Computed values

Task: estimate the r²SCAN+rVV10 result for ScSbSeTe2 (space group R3m) (remark: doubtful: it includes the strain energy of another functional's geometry).
Answer: formation energy per atom -0.88 eV per atom

Q: What does PBE give for YSc2N3 (space group Immm)?
A: The min. optical phonon freq. at Γ (imag. as negative) is 119.6 cm⁻¹.

Task: estimate the PBEsol result for TlInSeTe (space group Ima2) (biaxial ε∥ = -1%, (010) plane).
Answer: V/N 28.9 Å3/atom

Task: estimate the PBE result for the strontium aluminum hafnium oxide SrAl2HfO6 (space group P4/mmm).
Answer: V/N 10.3 Å3/atom

Q: What does PET-OMat-S (machine-learned potential) give for Ti2CN (space group Cm)?
A: The formation energy per atom is -1.36 eV per atom.

Q: What does PBEsol give for HfZrO4 (space group Pc)?
A: The V/N is 11.1 Å3/atom.

Measurements on unstrained ZnS (phase not stated) find a band gap of 3.54 eV (300 K, direct).
Q: What does r2SCAN give for 10H-ZnS ((10-10) biaxial strain, ε∥ = +3%, ε⊥ = 0)?
A: The calculated band-gap energy is 2.22 eV.

Task: estimate the HSE06 result for SnGe4C (space group P2_1).
Answer: calculated min. direct gap 1.028 eV

Task: estimate the HSE06 result for cubic perovskite LiSrH3.
Answer: calculated band-gap energy 2.77 eV

Q: What does PBEsol give for the Ni-Ag-Sn compound Ni3Ag3Sn2 (space group Pmm2)?
A: The V/N is 15.3 Å3/atom.

Q: What does PBE give for the scandium cobalt carbide Sc3CoC4 (space group Immm) (biaxial ε∥ = -1%, (001) plane)?
A: The maximum first-shell Co–neighbour separation r_max is 2.057 Å and the relative change in the (001) interplanar spacing is 0.555 %.

Q: What does MACE-MPA-0 (machine-learned potential) give for In2Al3Sb2As3 (space group R3m)?
A: The C44 is 19.72 GPa, the Hill-averaged Poisson ratio is 0.315, the empirical-model Hv is 3.392 GPa, the longitudinal sound speed in the polycrystalline material is 4.253 km s⁻¹, the aggregate shear-wave velocity VS is 2.208 km s⁻¹ and the elastic-constant Debye temperature TD is 242.1 K.

Task: estimate the PBE+D3(BJ) result for SbTaAs2Cl2 (space group P3m1) (2 GPa).
Answer: relative volume variation -4.789 %

Q: What does SCAN give for the Mg-Au compound MgAu (space group Pm-3m) (in the unit cell of LiAu)?
A: The DOS near EF (about ±0.2 eV) is 0.237 states/eV per atom.

Task: estimate the GW (G0W0@PBE) result for cubic SrF2 ((110) biaxial strain, ε∥ = +1.6%, ε⊥ = 0).
Answer: calculated min. direct gap 10.13 eV

Q: What does PBEsol give for phenacite-type Ge3N4 (biaxial ε∥ = +2%, (0001) plane)?
A: The CBM effective mass is 0.22 m_0.

Q: What does r²SCAN+D3(BJ) give for In4C2TeSe (space group R3m)?
A: The formation energy per atom is 0.29 eV per atom.

Q: What does HSE06@PBE give for the lutetium silver selenide LuAgSe2 (space group P2_12_12_1) (uniaxially strained by +1.2% along [100])?
A: The calculated band-gap energy is 2.20 eV.

Task: estimate the LDA result for HfSnS4 (space group C2/m) (-1.2% uniaxial strain along [001]) (remark: doubtful).
Answer: DOS near EF (about ±0.2 eV) 0.105 states/eV per atom

Task: estimate the SevenNet-l3i5 (machine-learned potential) result for LaAgO3 (space group R-3c) (started as R3c).
Answer: E − E(R-3c) 0.00 meV atom⁻¹

As measured, SnO2 (tetragonal) has a band gap of 3.6 eV (bulk value).
Q: What does LDA give for fluorite-type SnO2?
A: The calculated band-gap energy is 0.45 eV.

Q: What does SCAN give for the Pt-Pb compound PtPb4 (space group P4/nbm) (4.5 GPa) (remark: doubtful: the k-mesh, or the interpolation on it, may be too coarse)?
A: The DOS near EF (about ±0.2 eV) is 0.426 states/eV per atom.

Q: What does SevenNet-l3i5 (machine-learned potential) give for SiGe (space group Cm)?
A: The formation energy per atom is 0.01 eV per atom.

Experimentally, Sb4S3Se3 (alloy, Pnma) has a band gap of 1.33 eV (nanostructure, optical absorption).
Task: estimate the r2SCAN result for Sb4S3Se3 (space group Pm) (+1% uniaxial strain along [010], other dimensions held).
Answer: calculated band-gap energy 1.08 eV

Q: What does PET-MAD-S 1.6 (machine-learned potential) give for Au4N3Br3 (space group C2)?
A: The min. optical phonon freq. at Γ (imag. as negative) is -128.7 cm⁻¹.

In experiments on CuCrO2 (R-3m), the ordered moment is 2.8 μB (for Cr, give or take 0.2, the largest moment of an elliptical helix, at 5 K, by neutron diffraction, on a single crystal).
Task: estimate the r2SCAN result for delafossite CuCrO2 (remark: not the ground state).
Answer: max. atomic spin moment ms 2.878 μB

Experiment gives CuBr (F-43m) a density of 5.26 g/cm³ (γ, X-ray density) and a = 5.691 Å (sphalerite, 298 K).
Q: What does PBE+D3(BJ) give for γ-CuBr (zinc-blende starting geometry)?
A: The ρ_calc is 5.283 g/cm³, the mean distance to the closest neighbouring atom is 2.447 Å, the a-axis length is 5.650 Å and the minimum nearest-neighbour distance for Cu is 2.447 Å.

Q: What does PBE+D3(BJ) give for Ag2FCl (space group P4/mmm)?
A: The calculated band-gap energy is 0.16 eV.

Experimentally, WMoS2Se2 (alloy, P63/mmc) has an optical gap of 1.74 eV (nanostructure, UV-Vis absorbance).
Task: estimate the GFN1-xTB (tight binding) result for WMoS2Se2 (space group Cm) (uniaxial strain ∥ [001]: +3.6%, transverse dimensions constant) (remark: doubtful: it relaxed to a cell whose proportions differ from the given one's by over 8%).
Answer: calculated min. direct gap 1.321 eV

Task: estimate the PBEsol result for SrHfO3 (space group Imma) (+0.5% uniaxial strain along [100]).
Answer: min. optical phonon freq. at Γ (imag. as negative) 68.43 cm⁻¹, mean electronic dielectric constant ε∞ 4.434 and n_avg (long-wavelength limit, mean over directions) 2.106

In the lab, Ag (Fm-3m) shows a shear modulus of 30.3 GPa (293 K, isotropic aggregate), a Young's modulus of 76 GPa (fcc, 293 K), a C11 of 124 GPa (fcc, 298 K) and a C12 of 90 GPa (fcc, single crystal).
Task: estimate the PBE result for Ag (space group Fm-3m).
Answer: DOS near EF (about ±0.2 eV) 0.275 states/eV per atom, average electron speed at the Fermi level 13.92 10⁵ m/s, Voigt–Reuss–Hill shear modulus 28.12 GPa, VRH Young's modulus 76.45 GPa, C11 111.0 GPa and C12 80.51 GPa

Task: estimate the PET-MAD-S 1.6 (machine-learned potential) result for the Y-Ag-In compound YAg4In (space group F-43m) (biaxial ε∥ = -1%, (001) plane).
Answer: E(ε) − E(0) 1.423 meV atom⁻¹ and mean in-plane stress σ∥ (positive = tensile) -1.141 GPa